Simulation summary

ZrNbB4 [Immm]; r2SCAN meta-GGA; E_form: -0.91 eV atom⁻¹
LiMnFeO3 [C2221]; r2SCAN meta-GGA; maximum local moment m_max: 3.80 Bohr magnetons; magnetization: 0.00 T; lowest energy among non-FM spin configurations, referenced to FM: -384 meV per magnetic atom
Fe3IrO6 [Pc]; r2SCAN meta-GGA; E_form: -1.40 eV atom⁻¹
CrBaSe3 [P2_1, no. 4]; r2SCAN meta-GGA; cell volume per atom: 28.1 Å^3/atom
rubidium hexaiodoplatinate(IV) [Fm-3m, no. 225]; r2SCAN+rVV10; cell volume per atom: 38.8 Å^3/atom [expt.: volume = 39.20 Å³/atom (diffraction)]
Hf2FeOs [Fm-3m]; r2SCAN meta-GGA; cell volume per atom: 16.4 Å^3/atom
SnLi2Rb2O4 [P-1, no. 2]; r2SCAN meta-GGA; total magnetic moment per atom: 0.00 μB per atom
Zn6Sb5 [R-3c, no. 167]; r2SCAN+rVV10; E_form: -0.02 eV atom⁻¹
InCoLi2O4 [C2/m, no. 12]; r2SCAN+U; total magnetic moment per atom: 0.00 μB per atom
Y2NbSiN5 [P4/nmm]; HSE06 hybrid DFT; total magnetic moment per atom: 0.00 μB per atom
TcMoF7 [C2, no. 5]; r2SCAN+U; density: 4.46 g/cm^3; ΔE vs. competing phases: 50 meV/atom
Al4YC4 [P-3m1, no. 164]; r2SCAN meta-GGA; E_form: -0.26 eV atom⁻¹